Simulation summary

| Crystal | Space group | System | Theory | Remark | Result | experiment |
|---|---|---|---|---|---|---|
| kesterite-type CZTS | - | +2% biaxial strain parallel to (001), zero out-of-plane strain | PBEsol | - | energy difference ΔE with respect to the unstrained lattice 7.415 meV/atom; average in-plane normal stress (+ tensile, − compressive) 3.117 GPa | - |
| ordered Ga0.5Al0.5Sb | #115 | -1% (001) biaxial strain | RPBE | - | calculated lowest direct bandgap 0.374 eV | - |
| PbCdSeTe | R3m | at 6 GPa | PBEsol | - | calculated band gap 0.00 eV | - |
| NaSb | #216 | - | PBE+D3 | - | volume per atom 40.5 Å^3/atom | NaSb (P21/c): volume 29.80 Å³/atom (diffraction) |
| MgLi2 | #227 | - | rVV10 | - | electronic density of states near the Fermi level (within about 0.2 eV) 0.521 states/eV per atom | - |
| ordered Ga0.5Al0.5P | #156 | [0001] axis strained uniaxially by +0.5% | GLLB-SC | - | average electron effective mass 0.30 m0 | - |
| Na2LaLuS4 | #12 | - | r²SCAN | doubtful | average electron effective mass 0.62 m0 | - |
| ScCoO3 | Pnma | at 3 GPa | PET-OMat-S (machine-learned potential) | - | volume per atom 9.3 Å^3/atom | - |
| Cu6SnPb | #25 | - | r²SCAN | doubtful: it includes the strain energy of another functional's geometry | formation energy from the elements 0.11 eV per atom | - |
| Nb2SiC | #123 | +2% (001) biaxial strain | PBE | - | volume per atom 14.6 Å^3/atom | - |
| Fe2AlB2 MAB phase | - | - | PBE | - | cell parameter a 2.915 Å; unit cell dimension b 11.02 Å; c lattice constant 2.853 Å; density 5.809 g/cm³; mean NN distance 2.011 Å; shortest Al nearest-neighbour distance 2.274 Å | a = 2.926, b = 11.025, c = 2.871 Å (orthorhombic AlFe2B2 type, 300 K, X-ray powder diffraction, on the paper's own axes) |
| Na2Zn2SiSe | P4mm | -3% biaxial strain in the (001) plane | PET-OMAD-S (machine-learned potential) | - | volume per atom 19.6 Å^3/atom | - |